First-principles data

| compound | space group | case | theory | remark | result | experiment |
|---|---|---|---|---|---|---|
| Cl6HgInTl | P312 | - | TASK | - | calculated maximum bandgap in the neighbourhood of the Fermi energy 3.621 eV; calculated electronic gap between occupied and empty levels 3.621 eV | - |
| MgCdIn4O8 | C2/m | - | r²SCAN | - | calculated maximum bandgap in the neighbourhood of the Fermi energy 0.981 eV; calculated electronic gap between occupied and empty levels 0.981 eV | - |
| Cd2MnO6Sb | C2/m | - | HSE06 | not the ground state | calculated maximum bandgap in the neighbourhood of the Fermi energy 2.740 eV; calculated electronic gap between occupied and empty levels 2.740 eV; largest local magnetic moment (spin contribution) 3.515 μB | - |
| ScAgSe2 | R3m | - | DSH | - | calculated maximum bandgap in the neighbourhood of the Fermi energy 2.128 eV; calculated electronic gap between occupied and empty levels 2.128 eV | - |
| CrMg2N4Sr | Pmn21 | N-site O (site 1 of 3), 1 in 16 | MGGAC | doubtful | calculated maximum bandgap in the neighbourhood of the Fermi energy 1.208 eV | - |
| delafossite copper gallium oxide | - | - | OFR2 | - | calculated maximum bandgap in the neighbourhood of the Fermi energy 0.991 eV; calculated electronic gap between occupied and empty levels 0.991 eV | band gap = 2.55 eV (powder, optical absorption) |
| AsLa3Mg6P8Zn3 | P321 | far pair | TPSS | - | calculated maximum bandgap in the neighbourhood of the Fermi energy 0.588 eV; calculated electronic gap between occupied and empty levels 0.588 eV | - |
| lead metastannate | C2/c | O-site N (site 1 of 3), 1 in 24 | HSE06 | doubtful | calculated maximum bandgap in the neighbourhood of the Fermi energy 1.486 eV | undoped PbSnO3 (Fd-3m): band gap = 2.8 eV (powder, UV-vis diffuse reflectance) |
| ordered SnGe1.5Si0.5N4 | Imm2 | neutral Si antisite on the Ge site (4-fold site), 28-atom cell | HSE06 | - | calculated maximum bandgap in the neighbourhood of the Fermi energy 2.242 eV; calculated electronic gap between occupied and empty levels 2.242 eV | - |
| Ba2GeSe4 | P21/m | Se-site P (site 2 of 3), 1 in 16 | B1WC | - | calculated maximum bandgap in the neighbourhood of the Fermi energy 1.578 eV; calculated electronic gap between occupied and empty levels 1.578 eV; net μ_spin per cell 1 μB; largest local magnetic moment (spin contribution) 0.317 μB | - |
| CsH3Li2O3 | P21/m | Cs-site Rb, 1 in 4 | RS-DDH | - | calculated maximum bandgap in the neighbourhood of the Fermi energy 7.980 eV; calculated electronic gap between occupied and empty levels 7.980 eV | - |
| HfMgN2 | I41/amd | - | HSE06 | - | calculated maximum bandgap in the neighbourhood of the Fermi energy 1.802 eV; calculated electronic gap between occupied and empty levels 1.802 eV | - |
| Cl2FrK | R-3m | K-site Rb, 1 in 7 | r²SCAN+rVV10 | - | calculated maximum bandgap in the neighbourhood of the Fermi energy 5.066 eV; calculated electronic gap between occupied and empty levels 5.066 eV | - |
| ZnMoO4 | C2/m | Cl substituting for O (site 3 of 5), 1 in 16 | DD-PBE0 | - | calculated maximum bandgap in the neighbourhood of the Fermi energy 3.604 eV; calculated electronic gap between occupied and empty levels 3.604 eV; net μ_spin per cell 1 μB; largest local magnetic moment (spin contribution) 0.502 μB | undoped ZnMoO4 (wolframite, P2/c): band gap = 3.22 eV |
| alpha-Ga2O3 | R-3c | Bi substituting for Ga, 1 in 16 | DD-RSH-CAM | - | calculated maximum bandgap in the neighbourhood of the Fermi energy 4.115 eV; calculated electronic gap between occupied and empty levels 4.115 eV | undoped Ga2O3 (α, corundum, R-3c): band gap = 5.1 eV |
| Ge2K2O7Pb2 | P-3 | neutral O vacancy (2-fold site), 26-atom cell | r²SCAN+D3(BJ) | - | calculated maximum bandgap in the neighbourhood of the Fermi energy 3.283 eV; calculated electronic gap between occupied and empty levels 3.283 eV | - |
| ordered Cs1.5Rb0.5AgBi | Pm | Cs-site K (site 1 of 3), 5.56% K | r²SCAN | - | calculated maximum bandgap in the neighbourhood of the Fermi energy 1.123 eV; calculated electronic gap between occupied and empty levels 1.123 eV | - |
| Se2Te | - | Te-site Ta in a sheet, 1 in 16 | r²SCAN | - | calculated maximum bandgap in the neighbourhood of the Fermi energy 0.635 eV; calculated electronic gap between occupied and empty levels 0.000 eV | - |
| ordered PbS0.75Te0.25 | Cm | neutral S vacancy (4-fold site), 32-atom cell | CAM-B3LYP+SOC | doubtful: the k-points may have missed a band edge, or a crossing of bands | calculated maximum bandgap in the neighbourhood of the Fermi energy 1.550 eV; calculated electronic gap between occupied and empty levels 1.550 eV | - |
| magnesium metavanadate | C2/c | Mg-site In, 1 in 4 | PBEsol+U | - | calculated maximum bandgap in the neighbourhood of the Fermi energy 2.610 eV; calculated electronic gap between occupied and empty levels 0.015 eV | - |
| NiAs-type magnesium telluride | P63/mmc | Te-site P, 1 in 24 | PBEsol | - | calculated maximum bandgap in the neighbourhood of the Fermi energy 0.875 eV; calculated electronic gap between occupied and empty levels 0.000 eV | undoped MgTe (zincblende, F-43m): band gap = 3.4 eV (direct, low temperature) |
| BiCl6CoTl | P312 | Cl-site O, 1 in 18 | HISS | - | calculated maximum bandgap in the neighbourhood of the Fermi energy 2.887 eV; calculated electronic gap between occupied and empty levels 2.887 eV; net μ_spin per cell 10 μB; largest local magnetic moment (spin contribution) 2.938 μB | - |
| TlCrF6 | R-3 | neutral Xe interstitial, 32-atom cell | DD-PBE0 | - | calculated maximum bandgap in the neighbourhood of the Fermi energy 3.375 eV; calculated electronic gap between occupied and empty levels 3.375 eV; net μ_spin per cell 12 μB; largest local magnetic moment (spin contribution) 2.855 μB | - |
| ScNbO4 | C2/m | - | PBEsol | - | calculated maximum bandgap in the neighbourhood of the Fermi energy 3.258 eV; calculated electronic gap between occupied and empty levels 3.258 eV | ScNbO4 (monoclinic wolframite-type, P2/c): band gap = 4.8 eV (powder, UV-vis diffuse reflectance) |
| La2MoO6 | I41/acd | O-site Se (4-fold site), 1 in 24 | B3PW91 | - | calculated maximum bandgap in the neighbourhood of the Fermi energy 2.962 eV; calculated electronic gap between occupied and empty levels 2.962 eV | La2MoO6 (I41/acd): optical gap = 3.65 eV (at an unstated temperature, by reflection spectroscopy, on a powder) |
| RbSe | P31m | Rb-site Cs (site 1 of 2), 1 in 18 | TASK | - | calculated maximum bandgap in the neighbourhood of the Fermi energy 1.955 eV; calculated electronic gap between occupied and empty levels 1.955 eV | - |
| Bi2Si3O9 | P63/m | Rh substituting for Bi, 1 in 4 | RS-DDH | - | calculated maximum bandgap in the neighbourhood of the Fermi energy 4.841 eV; calculated electronic gap between occupied and empty levels 4.841 eV | - |
| MgZn4Te5 | I-4m2 | - | TM | - | calculated maximum bandgap in the neighbourhood of the Fermi energy 1.635 eV; calculated electronic gap between occupied and empty levels 1.635 eV | - |
| 2H-WS2 | P63/mmc | Er substituting for W, 1 in 8 | DSH | doubtful: the k-points may have missed a band edge, or a crossing of bands | calculated maximum bandgap in the neighbourhood of the Fermi energy 0.929 eV | undoped WS2 (P63/mmc): band gap = 1.49 eV (scanning tunnelling spectroscopy) |
| Ag2BeGeSe4 | I-4 | Se-site P, 1 in 16 | r²SCAN+D3(BJ) | doubtful: a missing or small moment may come from starting with too little spin, or none | calculated maximum bandgap in the neighbourhood of the Fermi energy 1.145 eV; calculated electronic gap between occupied and empty levels 0.000 eV | - |
| 3R-silver indium oxide | - | In-site Ca, 1 in 7 | PBEsol | doubtful: the moment doesn't fit the electron count, so bands are partly filled on this k-mesh | calculated maximum bandgap in the neighbourhood of the Fermi energy 0.707 eV; calculated electronic gap between occupied and empty levels 0.000 eV | undoped AgInO2 (3-layer polytype, R-3m): band gap = 2.05 eV (powder, diffuse reflectance) |
| O6Ti2V | P42/mnm | neutral vanadium vacancy, 36-atom cell | LDA | - | calculated maximum bandgap in the neighbourhood of the Fermi energy 1.038 eV; calculated electronic gap between occupied and empty levels 0.000 eV | - |